Q: What does PBEsol+DMFT give for Cr<sub>3</sub>W<sub>5</sub> [Im-3m]?
A: The calculated E<sub>g</sub> is 0.00 eV.

Task: estimate the SOGGA11-X result for MgCu<sub>2</sub>SnSSe<sub>3</sub> [Cm].
Answer: calculated E<sub>g</sub> 3.08 eV

Q: What does r2SCAN meta-GGA give for Hf<sub>4</sub>ZnN<sub>2</sub>S [P-6m2]?
A: The electronic DOS in a window of about ±0.2 eV centered on the Fermi energy is 0.286 states/eV per atom.

Task: estimate the HSE06 hybrid DFT result for MoVB<sub>4</sub> [Immm].
Answer: calculated E<sub>g</sub> 0.00 eV

Q: What does HISS+SOC give for TaNbAs<sub>4</sub> [Cm] (-3% uniaxial strain along [001])?
A: The V/N is 17.3 A^3/atom.

Task: estimate the HSE06 hybrid DFT result for CuHg<sub>3</sub>Al<sub>8</sub> [Pm-3m].
Answer: V/N 19.0 A^3/atom

Experiment gives Mg3NSb (Pm-3m) a smallest direct gap of 1.3 eV (film, 295 K, optical absorption onset).
Q: What does DSH give for cubic antiperovskite Mg<sub>3</sub>NSb?
A: The calculated E<sub>g</sub> is 1.32 eV.

As measured, BaO (Fm-3m) has a shear modulus of 36.7 GPa.
Task: estimate the PET-OMAD-S (machine-learned potential) result for BaO [P63/mmc].
Answer: Hill shear modulus 16.07 GPa, VRH Young's modulus 44.21 GPa, elastic modulus C<sub>11</sub> 76.47 GPa, elastic modulus C<sub>12</sub> 63.58 GPa, elastic modulus C<sub>13</sub> 35.57 GPa and elastic modulus C<sub>33</sub> 110.4 GPa

Task: estimate the RS-DDH result for Hf<sub>2</sub>TiS<sub>5</sub>Se [Cm] (+1.5% uniaxial strain along [100]).
Answer: calculated minimum vertical band gap 1.118 eV

Q: What does MS0 give for HfTi<sub>2</sub>Fe [Immm]?
A: The electronic DOS in a window of about ±0.2 eV centered on the Fermi energy is 0.848 states/eV per atom and the avg. Fermi velocity v<sub>F</sub> is 2.629 10⁵ m/s.

Q: What does r2SCAN meta-GGA give for Zr<sub>3</sub>PdAl<sub>3</sub>Ge<sub>2</sub> [P-62m]?
A: The formation enthalpy is -0.74 eV per atom.

Q: What does r2SCAN+rVV10 give for Ti3ReNi2 [P4/mmm]?
A: The V/N is 13.8 A^3/atom.

Task: estimate the HSE06 hybrid DFT result for SiTe<sub>2</sub> [Fdd2].
Answer: calculated minimum vertical band gap 1.989 eV

Task: estimate the HSE12s result for Nb<sub>5</sub>Mo<sub>3</sub> [P4/mmm] (at 3 GPa).
Answer: calculated E<sub>g</sub> 0.00 eV

Task: estimate the r2SCAN+rVV10+SOC result for Ag<sub>2</sub>SrGeCl<sub>6</sub> [R3] (remark: doubtful).
Answer: harmonic average of the effective mass of holes over crystal directions 1.978 m_e

Task: estimate the OFR2 result for HgPb<sub>3</sub>STe<sub>3</sub> [R3m].
Answer: effective mass of electrons 0.43 m_e

Q: What does DFT (PBEsol) give for CaZnBr2 [R-3m]?
A: The formation enthalpy is -1.30 eV per atom.

Task: estimate the WC result for ZrIrRhIn [I-4m2].
Answer: electronic DOS in a window of about ±0.2 eV centered on the Fermi energy 0.276 states/eV per atom and avg. Fermi velocity v<sub>F</sub> 6.933 10⁵ m/s

Task: estimate the DFT (PBEsol) result for MgLaNi2Zn2 [P-3m1].
Answer: elastic modulus C<sub>33</sub> 125.3 GPa, elastic modulus C<sub>44</sub> 32.01 GPa, Poisson's ratio ν<sub>H</sub> in the Hill approximation 0.326, longitudinal wave speed c<sub>L</sub> in a polycrystal 4.482 km s⁻¹, polycrystalline transverse sound velocity 2.276 km s⁻¹ and Debye temperature from elastic constants 294.3 K

Q: What does HISS give for CaInAlCl<sub>6</sub> [P312]?
A: The Hill shear modulus is 6.66 GPa, the VRH Young's modulus is 17.81 GPa, the elastic modulus C<sub>11</sub> is 37.54 GPa, the elastic modulus C<sub>12</sub> is 22.10 GPa, the elastic modulus C<sub>13</sub> is 11.75 GPa and the elastic modulus C<sub>33</sub> is 17.55 GPa.

Q: What does DFT-LDA give for HfSSe [P3m1]?
A: The calculated E<sub>g</sub> is 0.22 eV.

Task: estimate the r2SCAN meta-GGA result for Al6NP2As3 [P3m1].
Answer: V/N 19.9 A^3/atom

Q: What does PBEsol+DMFT give for RuCuAl<sub>4</sub> [R-3m]?
A: The highest long-lived on-site d-electron moment in the paramagnetic (PM) phase is 0.070 Bohr magnetons, the largest instantaneous d-shell moment m<sub>inst</sub> is 1.340 Bohr magnetons and the quasiparticle mass enhancement 1/Z is 1.052.

Task: estimate the HSE06 hybrid DFT result for In<sub>3</sub>PTe<sub>2</sub> [I4/mmm].
Answer: calculated E<sub>g</sub> 0.00 eV

Task: estimate the DSH result for Ca<sub>4</sub>GeS<sub>5</sub> [I4].
Answer: calculated E<sub>g</sub> 3.21 eV

Task: estimate the r2SCAN meta-GGA result for EuAg<sub>2</sub>Zn<sub>2</sub> [I4/mmm].
Answer: total magnetic moment per atom 1.46 μ_B/atom

Q: What does HSE06 hybrid DFT give for IrPt<sub>2</sub>Fe [Pmmm] (remark: not the ground state)?
A: The calculated E<sub>g</sub> is 0.00 eV.

Q: What does optB88-vdW give for CuAu2BiSe4 [I-42m]?
A: The electronic DOS in a window of about ±0.4 eV centered on the Fermi energy is 0.614 states/eV per atom.

Q: What does MACE-MPA-0 (machine-learned potential) give for Mg<sub>2</sub>CdZnS<sub>4</sub> [P-4m2]?
A: The bulk modulus is 58 GPa.

Q: What does HSE06 hybrid DFT give for Sr<sub>2</sub>CN<sub>2</sub>F<sub>2</sub> [P-3m1] (-1% uniaxial strain along [1-100])?
A: The calculated E<sub>g</sub> is 4.99 eV.

Q: What does DFT (PBEsol) give for TiNbCu<sub>2</sub> [P4/mmm] (on the lattice of TiNbZn2)?
A: The in-plane ρ<sub>0</sub> × λ (⊥ c) is 5.334 10⁻¹⁶ Ω m².

Q: What does DFT (PBEsol) give for La<sub>2</sub>Rh<sub>2</sub>Ag [P2/m] (+2.4% biaxial strain in the (001) plane) (remark: doubtful: it relaxed to a cell whose proportions differ from the given one's by over 8%)?
A: The min. optical phonon freq. at Γ (imag. as negative) is 44.31 1/cm.